First-principles data

D019 Co3W (P63/mmc), -2% [0001] uniaxial strain / r2SCAN+rVV10 / total magnetic moment per atom 0.3 Bohr magnetons per atom
RhFr2F5 (P4/mmm) / HSE06 / total magnetic moment per atom 0.0 Bohr magnetons per atom
VZrBr6 (P-31m), under 1.5 GPa pressure / r2SCAN+D3(BJ) / total magnetic moment per atom 0.0 Bohr magnetons per atom
AlNiCrTi (F-43m), +1.2% [001] uniaxial strain / WC / total magnetic moment per atom 0.4 Bohr magnetons per atom
MnO (manganous oxide) (Cmc21) / LDA+U / total magnetic moment per atom 0.0 Bohr magnetons per atom
Ga2Ru3Mn (P-3m1) / LDA / total magnetic moment per atom 0.4 Bohr magnetons per atom
MnTeF (P3m1) / r2SCAN (remark: not the ground state) / total magnetic moment per atom 1.5 Bohr magnetons per atom
Dy2CN2O2 (P-3m1), using the La2CN2O2 cell parameters / MS0 / total magnetic moment per atom 1.4 Bohr magnetons per atom
NiCoLaP2 (I-4m2), (001) in-plane biaxial strain of +2% / PBEsol+SOC / total magnetic moment per atom 0.2 Bohr magnetons per atom
PtGdZnGe2 (I-4m2), using the MgGdPtGe2 cell parameters / PBEsol / total magnetic moment per atom 1.4 Bohr magnetons per atom
Bi2CeCu3 (P-3m1) / HSE06 / total magnetic moment per atom 0.2 Bohr magnetons per atom
Ca2GdO3 (P-3m1) / PBEsol (remark: not the ground state) / total magnetic moment per atom 1.2 Bohr magnetons per atom
GaCuNi2 (I-4m2), using the Ni2CuAl cell parameters / LDA (VWN) / total magnetic moment per atom 0.0 Bohr magnetons per atom
CoTa5 (P2/m) / r2SCAN / total magnetic moment per atom 0.1 Bohr magnetons per atom
CoPt8 (I4/mmm), at 10 GPa / LDA (VWN) / total magnetic moment per atom 0.4 Bohr magnetons per atom
CoTiGe (P-6m2) / r2SCAN / total magnetic moment per atom 0.3 Bohr magnetons per atom
Fe3Mn2 (Fmmm) / LDA / total magnetic moment per atom 1.7 Bohr magnetons per atom
D03 Fe3Ge, +2.4% [111] uniaxial strain / PBEsol+SOC / total magnetic moment per atom 1.4 Bohr magnetons per atom; vs measured: unstrained Fe3Ge (Fm-3m): saturation moment per atom = 1.323 μB (saturation magnetisation)
Mn2La2O3Te2 (I4/mmm), (100) in-plane biaxial strain of -0.8% / r2SCAN / total magnetic moment per atom 0.0 Bohr magnetons per atom
PtVO4 (I41md) / HSE06 (remark: not the ground state) / total magnetic moment per atom 0.0 Bohr magnetons per atom
Co3Ni (Pm-3m) / OFR2 / total magnetic moment per atom 1.4 Bohr magnetons per atom
Mn2Zn2S3Te (Pm) / r2SCAN / total magnetic moment per atom 0.0 Bohr magnetons per atom
Ba2OsBiO6 (R-3), at 3 GPa / PBEsol (remark: not the ground state) / total magnetic moment per atom 0.3 Bohr magnetons per atom
MnPbBr2I2 (C2/m) / r2SCAN+rVV10 / total magnetic moment per atom 0.8 Bohr magnetons per atom
Fe3Ir3CrV (P-6m2) / LAK (remark: doubtful: the cells may be in different spin or electronic states, so their differences needn't come from the stated change) / total magnetic moment per atom 1.1 Bohr magnetons per atom
AuFeF6 (R-3), (10-10) in-plane biaxial strain of +1.6% / LDA+U / total magnetic moment per atom 0.4 Bohr magnetons per atom
MoCoMn2O6 (R3) / PBEsol / total magnetic moment per atom 0.5 Bohr magnetons per atom
VRbCl3 (P63/mmc), using the CsVCl3 cell parameters / mBEEF / total magnetic moment per atom 0.6 Bohr magnetons per atom
LaMn2Ga2 (I4/mmm) / WC (remark: not the ground state) / total magnetic moment per atom 1.3 Bohr magnetons per atom
GaCoMn2 (F-43m), (111) plane strained biaxially by +2.4%, remaining dimensions unchanged / PBEsol (remark: doubtful) / total magnetic moment per atom 0.5 Bohr magnetons per atom; vs measured: GaCoMn2 (F-43m): net moment = 0.512 μB/atom (at 2 K, by magnetometry, on a single crystal)
MnCN2 (manganese(II) carbodiimide) (P-6m2) / optPBE-vdW / total magnetic moment per atom 0.0 Bohr magnetons per atom
Cu4NbIn (F-43m) / vdW-DF2 (remark: doubtful: a missing or small moment may come from starting with too little spin, or none) / total magnetic moment per atom 0.0 Bohr magnetons per atom